Computed values

crystal; symmetry; system; method; volume per atom [Å³ per atom]; lab value
lithium bismuthate; R3̄, No. 148; -; SevenNet-l3i5 (machine-learned potential); 13.1; -
Ga₂AlP₃; P3m1, No. 156; -; DFT-PBEsol; 20.2; -
Sr2ZrSnO6; Amm2; -; DFT-PBEsol; 13.8; -
W₂Se₃S; Cm, No. 8; biaxial ε∥ = +3%, (100) plane; DFT (LDA); 19.7; -
Ba₂HfPbO₆; P4/mmm, No. 123; -; r2SCAN+SOC; 15.1; -
hexagonal close-packed lutetium; -; -; PET-OMat-S (machine-learned potential); 29.5; volume 29.69 Å³/atom (diffraction)
GaBNP; P6̄m2, No. 187; -; PBE+D3(BJ); 15.4; -
Ge₂STe; P4/nmm, No. 129; at p = 3 GPa; DFT (r2SCAN); 22.5; -
InGaSb₂; P3m1, No. 156; -; RPBE; 34.4; -
NiRu; Pmm2; -; DFT (LDA); 11.7; -
MgZn₃O₄; P3m1, No. 156; -; DFT-PBE; 12.3; -
Sn₂Si₃Ge₄C; P3m1, No. 156; at p = 4 GPa; DFT-PBE; 21.2; -
PbSnSTe; C2/m, No. 12; +1% strain applied along the [010] axis; DFT-PBE; 30.0; -
Si4Ge3C; P-43m; -; PET-OMat-S (machine-learned potential); 18.4; -
InAl₃O₆; Cm, No. 8; -; DFT-PBE; 10.7; -
WMo₃S₃Se₅; P3m1, No. 156; biaxial ε∥ = +0.8%, (0001) plane; PET-OMAD-S+D3(BJ) (machine-learned potential); 18.0; -
CuPt-ordered InGaAs2; R3m; -; SevenNet-0+D3(BJ) (machine-learned potential); 25.7; -
Ge₄STe₃; Pm, No. 6; +1% strain applied along the [001] axis; rev-vdW-DF2; 26.6; -
GaAl₂N₃; C222, No. 21; biaxial ε∥ = +1%, (100) plane; PET-OMat-S (machine-learned potential); 11.1; -
cubic BZO; -; -; PET-OMAD-S (machine-learned potential); 14.6; volume 14.73 Å³/atom (diffraction)
tetragonal perovskite BTO; -; biaxial ε∥ = -1.5%, (100) plane; DFT-PBE; 13.2; unstrained BaTiO3 (P4mm): volume 12.81 Å³/atom (298 K, diffraction)
AgNiCu₂Al₄; Pmmm, No. 47; biaxial ε∥ = +1.5%, (001) plane; DFT-PBE; 14.0; -
ScInN2; R-3m; +3% uniaxial strain along [1-100]; PET-MAD-S 1.6 (machine-learned potential); 12.1; -
GeSi₁₁; Cm, No. 8; biaxial ε∥ = +2.4%, (001) plane; GFN1-xTB (tight binding); 22.8; -